As measured, unstrained BaSnO3 (cubic perovskite, Pm-3m) has a smallest direct gap of 3.1 eV (single crystal, optical transmission). Calculations on cubic barium stannate (Pm-3m) (+2.4% biaxial strain in the (110) plane) with HSE06 yield a calculated direct gap Eg,dir of 1.873 eV.

Calculations on ordered W0.25Mo0.75Se0.75Te1.25 (Pm) (+1.5% biaxial strain in the (001) plane) with r2SCAN yield an electronic DOS in a window of about ±0.4 eV centered on the Fermi energy of 0.279 states/eV per atom.

With PBE, we obtain for O5 Si1 Zn3 (P4/nmm) (-0.5% biaxial strain in the (001) plane) an out-of-plane strain normal to (001) of 0.502 %.

Calculations on As2 Au1 Co1 S2 (P2_1) (+3% biaxial strain in the (010) plane) with PET-OMat-S (machine-learned potential) yield a strain energy per atom of 16.08 meV atom⁻¹ and an average in-plane stress (tensile positive) of 4.762 GPa.

Calculations on Hf1 Mg2 O6 Si1 (R3) with SevenNet-0 (machine-learned potential) (remark: without LO-TO splitting) yield a highest phonon wavenumber at q = 0 (without LO–TO splitting) of 692 cm-1.

With PBE+D3, we obtain for orthorhombic magnesium silicon nitride (Pna2_1) (+2% biaxial strain in the (010) plane) a conduction-band effective mass of 0.34 m0.

Calculations on Co2 Fe1 Pd1 (P4/mmm) with PET-OMat-S (machine-learned potential) yield a lowest Γ-point phonon frequency excluding acoustic modes (imaginary reported as negative) of 119.5 cm-1.

Calculations on Bi2 Ca1 Mg2 (P-3m1) (+3% uniaxial strain along [0001]) with PBEsol (remark: without LO-TO splitting) yield a highest phonon wavenumber at q = 0 (without LO–TO splitting) of 228 cm-1.

Calculations on Cu1 N2 Ti1 (P6_3/mmc) with PBE yield an electronic DOS in a window of about ±0.2 eV centered on the Fermi energy of 0.718 states/eV per atom.

With PBEsol, we obtain for Cr3 Sb4 W1 (P2/m) an electronic DOS in a window of about ±0.2 eV centered on the Fermi energy of 0.635 states/eV per atom, a spin polarization near the Fermi level of 33.67 % and a max. atomic spin moment ms of 2.784 μB.

Calculations on Zr2TiN3 (P21/m) (+1% biaxial strain in the (010) plane) with PBEsol yield an electronic DOS in a window of about ±0.4 eV centered on the Fermi energy of 0.367 states/eV per atom, a strain energy per atom of 3.484 meV atom⁻¹ and an average in-plane stress (tensile positive) of 5.069 GPa.

Calculations on Bi1 Pb1 (P4/mmm) (-3% biaxial strain in the (110) plane, other dimensions held) with PBEsol (remark: doubtful) yield a strain energy per atom of 20.47 meV atom⁻¹.

Calculations on alpha-NaFeO2 (R-3m) with SCAN (remark: not the ground state; doubtful: it includes the strain energy of another functional's geometry) yield an energy relative to the P41212 phase of -58.23 meV atom⁻¹.

Calculations on Hg1 In1 (R-3m) (-2.25% biaxial strain in the (0001) plane) with PBE+D4 yield an electronic DOS in a window of about ±0.2 eV centered on the Fermi energy of 0.445 states/eV per atom and a mean Fermi speed of 12.20 10⁵ m/s.

With LDA, we obtain for ordered ZrSe1.5Te0.5 (Cm) (+1% biaxial strain in the (100) plane) an electronic DOS in a window of about ±0.2 eV centered on the Fermi energy of 0.127 states/eV per atom, a strain energy per atom of 1.735 meV atom⁻¹ and an average in-plane stress (tensile positive) of 1.141 GPa.

Calculations on ScGaB2N4 (P-42m) (+0.8% uniaxial strain along [110]) with SevenNet-0 (machine-learned potential) yield a V/N of 9 Å³ per atom.